PbS2 (Pnnm), (001) surface, 10.9 Å film / WC / calculated smallest direct gap: 0.364 eV
monoclinic Y4N2S2Se (C2/m), (010) face, film 7.6 angstroms in thickness / HSE06 / calculated smallest direct gap: 2.625 eV
orthorhombic ordered AgGe0.5Si0.5S2 (Pmn21) / r2SCAN / calculated smallest direct gap: 2.167 eV
monoclinic Hf2SnS4Se2 (Cm), 2D sheet, thickness 1 layer / sX-LDA / calculated smallest direct gap: 1.718 eV
orthorhombic AgSbS (Pnma), (100) face, film 18.5 angstroms in thickness / r2SCAN / calculated smallest direct gap: 0.716 eV
monoclinic Cs2Cd2SPo2 (C2/m), (010) face, film 7.1 angstroms in thickness / HSE06 / calculated smallest direct gap: 2.089 eV
monoclinic In2AlP3 (Cm), (010) face, film 12.2 angstroms in thickness / HSE06 / calculated smallest direct gap: 2.237 eV
tetragonal CsKS (P4/nmm), (100) face, film 10.1 angstroms in thickness / HSEsol / calculated smallest direct gap: 2.551 eV
triclinic KHSe3 (P-1), (100) face, film 12.6 angstroms in thickness / PBEsol+D3(BJ) / calculated smallest direct gap: 0.882 eV
hexagonal RbScTe2 (P63/mmc), (11-20) face, film 8.5 angstroms in thickness / HISS+SOC / calculated smallest direct gap: 2.418 eV
RbLiCl2 (Cmcm), (100) surface, 10.2 Å film / PBEsol / calculated smallest direct gap: 4.696 eV
GeTe2, (001)-oriented slab, around 12 angstroms thick, outermost tellurium swapped out for sulfur / LDA / calculated smallest direct gap: 0.337 eV
monoclinic LaTeO4F (C2/m) / PBEsol / calculated smallest direct gap: 2.990 eV
AgCd2GaSe4 (I-42m), (100) surface, 15.0 Å film / HISS / calculated smallest direct gap: 2.067 eV [measured: bulk AgCd2GaSe4 (Pmn21): band gap 1.7 eV (293 K, optical absorption edge)]
double perovskite Sr2LuBiO6 / HSE12s+SOC / calculated smallest direct gap: 4.421 eV
orthorhombic SrO3 (Aea2), (100) face, film 11.7 angstroms in thickness / sX-LDA / calculated smallest direct gap: 4.470 eV
rhombohedral NaYTl2Cl6 (R-3) / HSE06 / calculated smallest direct gap: 5.318 eV / hole mass (harmonic mean over directions): 5.383 m_e
Pb2SnS3 (Pmmn) / TASK / calculated smallest direct gap: 0.888 eV
orthorhombic KSrBr3 (Cmcm) / HISS+SOC / calculated smallest direct gap: 5.902 eV / hole mass (harmonic mean over directions): 1.200 m_e
tetragonal Rb2TeCl2Br4 (I4/m) / LDA / calculated smallest direct gap: 2.280 eV
Li2TlAsI6, (11-20)-oriented slab, thickness t ≈ 11 Å (ordered-cell indices), Br substitution at the outermost I sites / HSE06 (remark: doubtful: a label or description may not fit the structure that was computed) / calculated smallest direct gap: 2.414 eV
trigonal RaCa2Sb2 (P-3m1), (11-20) face, film 10.3 angstroms in thickness / HSE06 / calculated smallest direct gap: 1.755 eV
rhombohedral ordered MgSe0.5Te0.5 (R3m), (11-20) face, film 19.7 angstroms in thickness / LDA / calculated smallest direct gap: 1.908 eV
tetragonal CsTl2NbTe4 (I-42m) / PBEsol / calculated smallest direct gap: 1.412 eV
monoclinic ScSb3Se4Te2 (Pm), 2D sheet, layer count 2 / LDA (remark: doubtful: the gap is so narrow that the bands may be crossed or inverted) / calculated smallest direct gap: 0.314 eV
tetragonal LuAgTe2 (P-421m), (101) face, film 7.7 angstroms in thickness / HSE06 / calculated smallest direct gap: 2.173 eV
Sr2AsI, (11-20) film, about 9 Å thick (on the ordered crystal's own axes) / HSEsol / calculated smallest direct gap: 1.730 eV
trigonal InAlBP3 (P3m1), (11-20) face, film 3.7 angstroms in thickness / HSE06 / calculated smallest direct gap: 2.268 eV
monoclinic Hf3S2Se3Te (Cm), 2D sheet, layer count 2 / LDA (remark: doubtful: the gap is so narrow that the bands may be crossed or inverted) / calculated smallest direct gap: 0.229 eV
CdZn4Se4Te (R3m), (11-20) surface, 6.1 Å film / HISS+SOC / calculated smallest direct gap: 2.843 eV
HfSn3S4Se4 (Cm) / r2SCAN+D3(BJ) / calculated smallest direct gap: 0.929 eV
orthorhombic Hg3STe2 (Imm2), (100) face, film 6.7 angstroms in thickness / r2SCAN / calculated smallest direct gap: 1.051 eV